First-principles data

Y4SbS3 (space group I4/mmm) | PBEsol | electrical resistivity at 300 K: 36.8 uOhm cm
MgYPdCu (space group F4̄3m, #216) | r²SCAN (remark: without LO-TO splitting) | top zone-centre optical mode: 234 cm^-1
AcZn2VN4 (space group I-42m), +2% uniaxial strain along [001] | r²SCAN | ΔE vs. the undeformed cell: 1.221 meV atom⁻¹ | uniaxial stress (tension positive): 1.433 GPa
Nb₂O₂IBr₃ (space group P1, #1) | TM (remark: doubtful: it includes the strain energy of another functional's geometry) | formation energy from the elements: -1.69 eV per atom
Sc3N2 (space group R-3m) | HISS | DOS near E_F (about ±0.2 eV): 0.484 states/eV per atom
TaAlPt₃ (space group Cmcm, #63), constrained to the TaAlRu₃ lattice | r²SCAN | ⟨d_NN⟩: 2.559 Å | d_avg (Pt site to first-shell neighbours): 2.810 Å
half-Heusler HfIrAs (space group F-43m) | PBEsol | formation energy from the elements: -0.87 eV per atom
PdAuNiIn (space group Pmmm) | WC | calculated E_gap: 0.00 eV
CaMgZnWO₆ (space group R3, #146) | r2SCAN+D3(BJ) | formation energy from the elements: -2.57 eV per atom
Ta₆As₅P (space group P6̄2m, #189) | PBEsol | DOS near E_F (about ±0.4 eV): 0.179 states/eV per atom
Heusler MnNi₂Sb | HSE06 | DOS near E_F (about ±0.2 eV): 0.302 states/eV per atom | spin polarisation near the Fermi level: -1.61 % | maximum spin magnetic moment on a single atom: 4.271 μ_B
Y6AsPS4 (space group C2/m) | r2SCAN+D3(BJ) | DOS near E_F (about ±0.4 eV): 0.358 states/eV per atom | formation energy referenced to the P3̄m1 phases of Y₃AsS₂ and Y₃PS₂: 0.883 meV atom⁻¹
ZnN2F2 (space group C2/m) | r2SCAN+D3(BJ) (remark: without LO-TO splitting) | top zone-centre optical mode: 2422 cm^-1
Mg₂HfRh₄In (space group P4/mmm, #123) | rVV10 | mean atomic volume: 16.4 Å³ per atom
HgZn₄Te₄S (space group I4̄, #82) | PET-OMAD-S (machine-learned potential) | mean atomic volume: 27.0 Å³ per atom
Ir₇Sn (space group Fm3̄m, #225) | PET-MAD-S 1.6 (machine-learned potential) | Hill-averaged shear modulus G_H: 158.4 GPa | Young's modulus (Voigt–Reuss–Hill average): 399.9 GPa | stiffness matrix element C11: 441.7 GPa | stiffness matrix element C12: 199.9 GPa | stiffness matrix element C44: 189.8 GPa | isotropic Poisson ratio (VRH): 0.262
YScAlN₃ (space group P3m1, #156) | PET-OMat-S (machine-learned potential) | mean atomic volume: 11.5 Å³ per atom
KAuO (space group I4/mmm) | MACE-MPA-0 (machine-learned potential) | stiffness matrix element C44: 9.32 GPa | isotropic Poisson ratio (VRH): 0.295 | longitudinal acoustic velocity (polycrystalline average): 2.945 km/s | transverse sound velocity v_t of the polycrystalline aggregate: 1.589 km/s | Debye temperature from elastic wave velocities: 184.3 K
Ta₅Mo (space group Cmmm, #65) | r²SCAN | ρ: 15.77 g/cm^3 | ⟨d_NN⟩: 2.795 Å | unit-cell parameter a: 3.257 Å | lattice constant b: 13.89 Å | unit cell dimension c: 4.660 Å | average bond length from Ta to its 8 closest atoms: 2.842 Å
LiLa₂NbO₆ (space group P2₁/c, #14), (001)-plane biaxial strain: +0.5% | r²SCAN | unit-cell parameter a: 5.648 Å | lattice constant b: 5.806 Å | unit cell dimension c: 9.697 Å | ρ: 6.063 g/cm^3 | ⟨d_NN⟩: 2.085 Å | min. Nb–1NN distance: 1.986 Å [measured: LiLa2NbO6 (P21/c): a = 5.616, b = 5.767 Å (293 K, neutron powder diffraction, on the paper's own axes)]
Fr₄SeS₅ (space group Cm, #8) | HSE06 (remark: doubtful: it includes the strain energy of another functional's geometry) | formation energy referenced to the Cmc21 phases of Fr₂Se₃ and Fr₂S₃: 4.272 meV atom⁻¹
MgPd₂Ga (space group P4/mmm, #123) | PBEsol (remark: without LO-TO splitting) | top zone-centre optical mode: 293 cm^-1
Mg3ZnO4 (space group R-3m), +1.6% uniaxial strain along [1-100] | PBEsol (remark: without LO-TO splitting) | top zone-centre optical mode: 642 cm^-1
CaZnP (space group C2/m, #12), +3% [010] uniaxial strain, lateral dimensions fixed | evGW0@r2SCAN | calculated direct gap E_g,dir: 1.520 eV